Computed values

tetragonal Ti2Ru in I4/mmm by vdW-DF-cx → N(E) within ~0.2 eV of E_F 0.986 states/eV per atom, Fermi-surface average of v_F 3.134 10⁵ m/s, isotropically averaged Drude plasma energy 4.655 eV, ω_p (basal plane) 5.236 eV, intraband plasma energy for polarisation parallel to the c axis 3.191 eV, ρ_0λ averaged over transport directions 8.625 10⁻¹⁶ Ω m²
orthorhombic Mg2CdZnTe4 in Pmm2, +2.25% shear strain between [010] and [100] by MN12-SX → computed minimum direct energy gap 2.333 eV
cubic NaRbKAs in F-43m by DFT (r2SCAN) → enthalpy of formation -0.28 eV atom⁻¹
chalcopyrite ZnGeAs2 by hybrid DFT (HSE06) → volume per atom 22.8 A^3/atom [experiment: volume 22.40 Å³/atom (diffraction)]
orthorhombic BeSnPAs in I212121 by r2SCAN+D3(BJ) (remark: doubtful: it includes the strain energy of another functional's geometry) → enthalpy of formation -0.26 eV atom⁻¹
trigonal RbLiGeF6 in P312, +2.4% shear strain between [0001] and [1-100] by hybrid DFT (HSE06) → computed minimum direct energy gap 8.758 eV
Zr5TaSi4 in P4/m by DFT (r2SCAN) → lattice parameter along the a axis 6.976 Å, unit cell dimension c 3.733 Å, ρ 6.848 g cm⁻³, average nearest-neighbor distance 2.619 Å
tetragonal Mg2HgCd2S5 in I-4m2, at 1.5 GPa by DFT (r2SCAN) (remark: without LO-TO splitting) → ω_max(Γ) 375 cm^-1
tetragonal RbNaCdS2 in I-4m2 by DFT (PBEsol) → hole eff. mass (directional harmonic avg.) 0.674 m0, Voigt–Reuss–Hill shear modulus 9.11 GPa, Hill-averaged Young's modulus 24.18 GPa, elastic stiffness coefficient c11 55.94 GPa, elastic stiffness coefficient c12 11.91 GPa
orthorhombic Li2TaNbO6 in Imm2 by DFT (r2SCAN) → hole eff. mass (directional harmonic avg.) 1.644 m0
cubic Ca3Al in Pm-3m by DFT (PBEsol) → compression modulus 27 GPa
monoclinic Tl2HSeBr in P21/m, +2.4% biaxial strain in the (001) plane by DFT (r2SCAN) → volume per atom 29.0 A^3/atom
rhombohedral Ba3La4S9 in R3 by DFT (r2SCAN) → minimum optical phonon frequency ω_min at the Γ point (imaginary modes negative) 56.31 cm^-1, mean electronic dielectric constant ε_∞ 4.830, static refractive index n(0) averaged over directions 2.198, n_e − n_o 0.060
tetragonal Ca4BiTe2Br in I4/mmm by optB88-vdW → enthalpy of formation -1.64 eV atom⁻¹
cubic LaAl3 in Pm-3m by MS2 (remark: doubtful: it includes the strain energy of another functional's geometry) → E − E(P63/mmc) 144.9 meV/atom
Pb3CdSTe3 in R3m by DFT (PBEsol) → volume per atom 29.7 A^3/atom